Computed values

[DFT-r2SCAN] Zr2MoRu3Si3 [Amm2], under uniaxial strain of +2% in the [100] direction: longest Si bond length in the first coordination shell = 2.795 Å, mean ε_trans = -0.740 %
[PET-OMAD-S (machine-learned potential)] beta-MoSi2 [P6_222], under uniaxial strain of +0.8% in the [1-100] direction: elastic strain energy = 0.876 meV/atom, axial stress under uniaxial loading (tensile positive) = 2.608 GPa
[WC] ZrSi [Cmmm]: cell volume per atom = 17.7 Å³/atom; vs expt.: ZrSi (Cmcm): volume 17.49 Å³/atom (diffraction)
[PET-OMat-S (machine-learned potential)] Ge2Si3C3Sn2 [R3m]: lowest ω_opt(Γ) (< 0 if imaginary) = 56.81 1/cm
[GW (G0W0@PBE)] ZnO [F-43m]: calculated E_g = 1.67 eV; vs expt.: band gap 3.27 eV (zinc blende)
[revPBE] alpha-Ti: lowest ω_opt(Γ) (< 0 if imaginary) = 135.2 1/cm
[DFT-PBE] ScN [P63mc], on the lattice of InN: lowest ω_opt(Γ) (< 0 if imaginary) = 168.7 1/cm
[TPSS] In4N3As [Pmm2]: density of states within about 0.2 eV of the Fermi energy = 0.110 states/eV per atom